DFT results

| Compound | Space group | System | Theory | Result | measured |
|---|---|---|---|---|---|
| CsYBiH | P3m1 | on the lattice of CsInBiH | HSE06 | calculated minimum direct band gap 2.341 eV | - |
| CsYCdI6 | P312 | - | PBEsol | calculated minimum direct band gap 2.470 eV | - |
| CsPbSbBr6 | P312 | - | PBEsol+D3(BJ) | calculated minimum direct band gap 2.703 eV | - |
| RbBe2F5 | C2 | +6.75% shear strain between [001] and [010] | MS0 | calculated minimum direct band gap 8.050 eV | - |
| MgHgBe2Te4 | P3m1 | - | HSE06 | calculated minimum direct band gap 1.578 eV | - |
| Cs2TlCl3 | Immm | +1.5% biaxial strain in the (001) plane, other dimensions held | r²SCAN | calculated minimum direct band gap 4.552 eV | - |
| HgZnTe2 | I-42d | - | r²SCAN | calculated minimum direct band gap 0.547 eV | - |
| K4SeSO6 | P3m1 | -1% biaxial strain in the (0001) plane | HISS | calculated minimum direct band gap 6.524 eV | - |
| InAlPAs | R3m | at 3 GPa | PBEsol | calculated minimum direct band gap 1.390 eV | - |
| orthorhombic lithium magnesium nitride | - | - | HSE12 | calculated minimum direct band gap 3.842 eV | LiMgN (alloy, Fm-3m): band gap = 3.2 eV (photoacoustic spectroscopy) |
| WOCl4 (tungsten(VI) oxytetrachloride) | I4 | +1% biaxial strain in the (001) plane | GLLB-SC | calculated minimum direct band gap 3.345 eV | - |
| KBiZr2O6 | P4mm | - | HSE06 | calculated minimum direct band gap 4.558 eV | - |
| Ga5PAs3Sb | R3m | - | HSE06 | calculated minimum direct band gap 0.422 eV | - |
| arsenopyrite-type iridium pernitride | - | +1.2% biaxial strain in the (010) plane | HSE06 | calculated minimum direct band gap 1.736 eV; elastic strain energy 7.846 meV atom⁻¹; average of the two in-plane principal stresses (tension taken as positive) 11.40 GPa | - |
| TiNH | F-43m | on the lattice of ZrNH | HSE06 | calculated minimum direct band gap 1.391 eV | - |
| SiTe (silicon monotelluride) | Cmc21 | - | r²SCAN+D4 | calculated minimum direct band gap 0.724 eV | - |